Calculated properties

At the PBEsol level, the (11-20) Al2PSb surface (R3m) (6.2 Å slab) shows a work function of 5.13 eV. At the PBE level, the (110) surface of TiMo (C2/m) (3.9 Å film) shows a work function of 3.63 eV. At the PBE level, the (0 0 1) beta-FeB surface (4.0 Å slab) shows a work function of 4.77 eV. Experiment gives FeB (Pnma) a work function of 3.6 eV. According to PBE+D3(BJ), an isolated sheet of HfTe2 (P-3m1) (N = 3 layers) has a work function of 4.76 eV. At the PBE level, a (001)-oriented slab of YAs (thickness ~12 Å, La replacing the outermost Y atoms) shows a work function of 3.29 eV. At the LDA level, an isolated sheet of TiZrBr2 (P3m1) (N = 2 layers) (remark: doubtful) shows a work function of 4.42 eV. At the PBEsol level, the (1 1 0) Mo6W surface (C2/m) (4.3 Å slab) shows a work function of 4.39 eV. According to PBE, the (0 1 0) Nb2TaN3 surface (Amm2) (5.9 Å slab) has a work function of 4.14 eV. According to PBEsol, the (1 0 0) Ni2YSi2 surface (I4/mmm) (7.9 Å slab) has a work function of 4.25 eV. According to LDA, the (0 1 0) NiPtRu2 surface (Cm) (8.0 Å slab) has a work function of 5.06 eV. At the AM05 level, the (0 0 1) fcc Ir surface (Fm-3m) (5.8 Å slab) shows a work function of 5.38 eV. Experimentally, it has a work function of 5.67 eV (fcc, single crystal, (001) face). According to PBE, the (110) surface of CoCu2 (Fm-3m) (7.8 Å film) has a work function of 4.54 eV. According to r2SCAN, a (0 0 1) slab of ferrite (Fe) (7.1 Å slab) has a work function of 3.71 eV. When it is measured, the work function is 4.67 eV ((001) face). At the PBE level, a sheet of TaRhTe3S shows a work function of 4.34 eV. At the vdW-DF-C09 level, the (001) surface of NiAu (C2/m) (12.9 Å film) shows a work function of 5.05 eV. At the PBE level, the (1 0 0) AlTi2As surface (Imm2) (5.1 Å slab) shows a work function of 3.68 eV. According to r2SCAN+rVV10, a sheet of TiTaS2Te2 (C2/m) (1 layer) has a work function of 4.75 eV. According to LDA, a (110)-oriented slab of TaTiSi4 (~8 Å thick, indexed on the ordered crystal's axes, outermost Si replaced by Ge) has a work function of 4.46 eV. At the PBEsol level, a (001)-oriented slab of MoW (around 9 Å thick, {110} surface in the parent cubic setting) shows a work function of 4.80 eV. According to PBE, the (1 0 0) NiPdGe2 surface (Pmn2_1) (3.6 Å slab) has a work function of 4.79 eV. According to LDA, the (0 1 0) TiHf2CN2 surface (Imm2) (6.8 Å slab) has a work function of 3.00 eV. At the LDA level, the (11-20) ZrSiC2 surface (P3m1) (5.0 Å slab) shows a work function of 3.80 eV. At the PBE level, the (0 1 0) pyrite-type PdSe2 surface (6.3 Å slab) shows a work function of 5.03 eV. Experiment gives PdSe2 (puckered pentagonal layered, Pbca) a work function of 4.88 eV (film, 20 layers, Kelvin probe force microscopy). At the PBEsol level, the (0 0 1) Al3Cu2 surface (Immm) (13.9 Å slab) shows a work function of 4.20 eV.